First-principles data

rhombohedral scandium orthoaluminate (ScAlO3) (R-3) / r²SCAN / D_calc 3.97 g/cm³ / energy above the convex hull of competing phases 69 meV per atom / cohesive energy (E_coh) 6.74 eV atom⁻¹ [experiment: ScAlO3 (perovskite, Pnma): density 4.28 g/cm³]
Ge:Ga (N_Ga = 10^20.29 cm⁻³, T_growth = 550 °C) / our DFT code (r²SCAN) (remark: an upper limit) / log10 of the compensating charge concentration in cm⁻³ 12
tetragonal zinc(II) fluoride (ZnF2) (I-42d) / a hybrid's calculation of manganese's light (HSE06 ΔSCF on r²SCAN+U's structure, scaled to measurement) / Mn²⁺ emission energy 2.18 eV
Be-doped CuGaSe2 (10^19 cm⁻³) grown at 850 °C with an anion share of 1 and a Cu share of 1 / VASP (PBEsol) / log10 hole carrier concentration (cm-3) 21.02 / acceptor ionization energy E_A 0.0408 eV / dopant supersaturation -0.414 eV
orthorhombic lithium indate (LiInO2) (Pna21), (010)-oriented surface / r²SCAN+rVV10 / ionization potential (semilocal DFT) 6.72 eV / electron affinity at the semilocal level 4.58 eV
Tl-doped SnO (10^17.5 cm⁻³) grown at 450 °C with an anion share of 1 / VASP (PBEsol with hybrid band edges) / log10 hole carrier concentration (cm-3) 17.48 / acceptor ionization energy E_A 0.0606 eV / dopant supersaturation -0.283 eV
LiTm2AsS2 (P63/mmc) / r²SCAN (remark: 4f moments left out) / magnetization M 0.00 μ_B/atom
tetragonal BaLa2Se4 (I-42d) / the study of doping limits (r²SCAN, against HSE06's band edges) / p-type pinning energy relative to the VBM 1.21 eV / CBM energy minus n-type Fermi-level pinning energy 0.11 eV / larger of the doping-limit offsets E_C − E_lim(n) and E_lim(p) − E_V 1.21 eV